Formula  Space group  System  measured  Functional  Remark  Result
Rh<sub>2</sub>CuAl  P4/mmm  -  -  DFT-LDA  -  softest optical mode frequency at q = 0 (negative if unstable) 96.77 cm-1
ZrHfO<sub>4</sub>  I4<sub>1</sub>/a  in the ZrGeO<sub>4</sub> lattice  -  DFT (PBE)  -  average electron effective mass 1.11 m_0
chalcopyrite magnesium germanium diphosphide  -  -  -  PET-OMAD-S (machine-learned potential)  -  formation energy -0.3 eV atom⁻¹
sphalerite-type cadmium(II) selenide  -  +1.6% biaxial (001) strain at constant perpendicular cell length  unstrained CdSe (zincblende, F-43m): band gap 1.7 eV (300 K)  HSE06@PBE  -  theoretical minimum direct band gap 1.262 eV
WNb<sub>2</sub>CN<sub>2</sub>  P-6m2  -  -  DFT (r2SCAN)  -  N(E) within ~0.2 eV of E<sub>F</sub> 0.233 states/eV per atom; Voigt–Reuss–Hill shear modulus 198.1 GPa; VRH Young's modulus 494.2 GPa; C11 575.6 GPa; C12 249.9 GPa; C13 149.9 GPa
rock-salt zirconium monophosphide  -  -  -  DFT (PBEsol)  -  N(E) within ~0.2 eV of E<sub>F</sub> 0.438 states/eV per atom; average electron speed at the Fermi level 8.201 10⁵ m/s; Voigt–Reuss–Hill shear modulus 79.93 GPa; VRH Young's modulus 203.1 GPa; C11 365.6 GPa; C12 38.50 GPa
Ga<sub>3</sub>BP<sub>4</sub>  P-43m  -  -  DFT (PBEsol)  doubtful  ⟨ε<sub>∞</sub>⟩ 11.16; directionally averaged long-wavelength refractive index 3.341
Al4Sb3As  P-43m  -  -  DFT-LDA  -  average electron effective mass 0.17 m_0
rock-salt scandium(III) nitride  Fm-3m  -  volume 11.39 Å³/atom (diffraction)  PW91  -  average volume per atom 12 Å³ per atom
TaMo<sub>3</sub>  Pm-3m  -  -  DFT (r2SCAN)  -  softest optical mode frequency at q = 0 (negative if unstable) 102.7 cm-1
PtCu<sub>2</sub>  I4/mmm  -  -  r2SCAN+SOC  -  N(E) within ~0.2 eV of E<sub>F</sub> 0.379 states/eV per atom; average electron speed at the Fermi level 7.510 10⁵ m/s
magnesium monoxide (MgO)  Fm-3m  -  band gap 8.0 eV (rock-salt, approximate value)  PBEsol+D3(BJ)  -  theoretical energy band gap 4.7 eV
WTa2CN2  P3m1  -  -  DFT (PBE)  -  average volume per atom 11 Å³ per atom
Sc<sub>2</sub>InGaN<sub>4</sub>  Cmmm  -  -  DFT (PBEsol)  -  theoretical energy band gap 0.6 eV
face-centered cubic gold  -  -  plasma energy 8.7 eV  BLYP  -  N(E) within ~0.2 eV of E<sub>F</sub> 0.295 states/eV per atom; average electron speed at the Fermi level 13.64 10⁵ m/s; Drude plasma energy ħω_p averaged over directions 8.595 eV; direction-averaged ρλ 9.156 10⁻¹⁶ Ω m²
AlB2-type titanium diboride  P6/mmm  pressure: 3 GPa  TiB2 (C32 hexagonal, P6/mmm) at ambient pressure: resistivity 9 μΩ cm; TiB2 (P6/mmm) at ambient pressure: resistivity 6.5 μΩ cm (single crystal, along c, 293 K)  DFT (PBEsol)  -  ab-plane electron-phonon resistivity at 300 K 5.770 μΩ-cm; c-axis resistivity due to electron-phonon scattering at 300 K 7.240 μΩ-cm; λ<sub>e</sub>-ph 0.113; electron mean free path (EMFP) at 300 K 42.77 nm
rock-salt ZrN  Fm-3m  -  resistivity 13.6 μΩ cm (cubic (A1))  DFT (r2SCAN)  -  electrical resistivity at 300 K 15 μΩ-cm
Al<sub>2</sub>AsSb  P-4m2  +1% biaxial strain parallel to (001)  -  rSCAN  -  softest optical mode frequency at q = 0 (negative if unstable) 87.97 cm-1
lutecium (Lu)  P6<sub>3</sub>/mmc  -  resistivity 59 μΩ cm (298 K)  DFT (PBEsol)  -  electrical resistivity at 300 K 38 μΩ-cm
B11 ZrAg  P4/nmm  +2.4% uniaxial strain along [110]  unstrained ZrAg (P4/nmm): volume 19.85 Å³/atom (diffraction)  DFT (r2SCAN)  -  average volume per atom 20 Å³ per atom
MgCNi3  Pm-3m  +1% biaxial strain in the (001) plane  -  PET-MAD-S 1.6 (machine-learned potential)  -  softest optical mode frequency at q = 0 (negative if unstable) 152.6 cm-1
zinc-blende ZnSe  F-43m  +2% biaxial strain in the (111) plane, other dimensions held  -  PET-OMat-S (machine-learned potential)  -  energy relative to the unstrained structure 7.778 meV/atom; half-trace of the in-plane stress tensor (compression negative) 2.514 GPa
AlBAs<sub>2</sub>  P-4m2  -0.5% strain applied along the [100] axis  -  PBEsol on HSE06 bands with spin–orbit coupling  -  mean electron mobility transverse to the applied stress at 300 K 226.9 cm² V⁻¹ s⁻¹
Zr<sub>3</sub>TiN<sub>4</sub>  Cmmm  -  -  DFT (PBE)  -  N(E) within ~0.2 eV of E<sub>F</sub> 0.407 states/eV per atom
ScAlN<sub>2</sub>  R-3m  -0.8% biaxial strain parallel to (0001)  -  DFT (PBEsol)  -  softest optical mode frequency at q = 0 (negative if unstable) 220.4 cm-1; orientation-averaged phonon thermal conductivity at 300 K 29.34 W/m-K; lattice thermal conductivity perpendicular to the c axis at 300 K 29.66 W/m-K; lattice contribution to the c-axis thermal conductivity at 300 K 28.70 W/m-K; average lattice thermal conductivity of the isotopically pure crystal at 300 K 29.35 W/m-K
sphalerite (zinc(II) sulfide)  -  +1.6% biaxial strain parallel to (001)  unstrained ZnS (zincblende, F-43m): hole mass 0.59 m_e (300 K)  rev-vdW-DF2  -  hole eff. mass (directional harmonic avg.) 0.349 m_0; energy relative to the unstrained structure 2.551 meV/atom; half-trace of the in-plane stress tensor (compression negative) 1.317 GPa
Ruddlesden-Popper dibarium stannate  -  pressure: 4.5 GPa  -  DFT-LDA  -  theoretical minimum direct band gap 3.383 eV
zinc-blende AlAs  F-43m  -  electron mobility 294 cm²/(V s) (295 K, Hall mobility), hole mobility 200 cm²/(V s) (zincblende, 300 K, intrinsic)  PBEsol on HSE06 bands with spin–orbit coupling  -  electron mobility (directional average, 300 K) 460.1 cm² V⁻¹ s⁻¹; electron mobility parallel to the applied stress at 300 K 460.1 cm² V⁻¹ s⁻¹; mean electron mobility transverse to the applied stress at 300 K 460.1 cm² V⁻¹ s⁻¹; μ<sub>h</sub> (300 K, directional average) 188.0 cm² V⁻¹ s⁻¹; μ<sub>p</sub> (∥ stress, 300 K) 188.0 cm² V⁻¹ s⁻¹; mean transverse hole mobility μ<sub>h</sub> (⊥ loading axis, T = 300 K) 188.0 cm² V⁻¹ s⁻¹
magnesium germanium nitride (MgGeN<sub>2</sub>)  P3m1  -  -  DFT (PBEsol)  -  formation energy -0.5 eV atom⁻¹
ilmenite-type ZnTiO3  R-3  -  -  PET-OMAD-S (machine-learned potential)  -  incompressibility 184 GPa
rock-salt magnesium monosulfide  Fm-3m  -  -  DFT (PBE)  -  theoretical energy band gap 2.8 eV
L12 LaPd3  Pm-3m  -1.2% biaxial strain in the (001) plane  -  DFT (r2SCAN)  -  ρ<sub>0</sub> × λ (∥ c) 18.52 10⁻¹⁶ Ω m²; energy relative to the unstrained structure 2.542 meV/atom; half-trace of the in-plane stress tensor (compression negative) -1.977 GPa